As measured, Sn (I41/amd) has a volume of 27.06 Å³/atom (298 K, diffraction). DFT (PBE) predicts that beta-Sn (space group I41/amd) has an atomic volume of 28 Å³ per atom.
PBE0 gives Br substituting for S (next to 3 Mg and 3 Sn) in Mg2SnS3 (space group P-3m1) (1 in 27) a calculated occupied-unoccupied gap of 0.942 eV and a largest local magnetic moment (spin contribution) of 0.071 Bohr magnetons.
rSCAN predicts that Li3AlGa2O6 (space group C2/m) has an atomic volume of 8 Å³ per atom.
DFT (PBE) gives a neutral Al vacancy (site 2 of 3) in Al2O3 (aluminum oxide) (space group No. 148) (40 atoms per supercell) a net μ_spin per cell of 3 Bohr magnetons and a largest local magnetic moment (spin contribution) of 0.343 Bohr magnetons.
DFT (PBE) predicts that the (101) surface of ThCr2Si2-type BaCo2As2 (space group I4/mmm) (3.8 Å film) has a density of states within about 0.2 eV of the Fermi energy of 0.777 states/eV per atom, a spin polarization near EF of -56.74 % and a largest local magnetic moment (spin contribution) of 0.893 Bohr magnetons.
TPSS predicts that the (110) face of delta-H4NBr (slab thickness = 11.2 Å) has an IP of 5.6 eV.
r2SCAN meta-GGA gives IrPtNi2Si4 (iridium platinum nickel silicide) (space group No. 6) a density of states within about 0.4 eV of the Fermi energy of 0.250 states/eV per atom.
r²SCAN+rVV10 gives the Ti-Al compound TiAl (space group No. 129) a density of states within about 0.2 eV of the Fermi energy of 0.912 states/eV per atom and an avg. Fermi velocity vF of 2.585 10⁵ m/s.
r2SCAN meta-GGA predicts that a Sn dopant on a Bi site (site 1 of 2) in Bi2GaAlO6 (bismuth gallium aluminum oxide) (space group No. 146) (1 of 8 replaced) has a substitution energy of 0.6 eV.
DFT-LDA predicts that VWTa2Ge2Si6 (space group No. 107) has a calculated band gap Eg of 0.0 eV.
HSE06+D4 predicts that a sheet of LiOH (space group No. 129) (2 monolayers) has an IP of 6.1 eV.
DFT-LDA gives Na7LiB4O10 (space group P1) (remark: doubtful: it includes the strain energy of another functional's geometry) an energy of mixing ΔE_mix (reference states: Na4B2O5 and Li4B2O5, both in space group C2/c) of 12.68 meV per atom.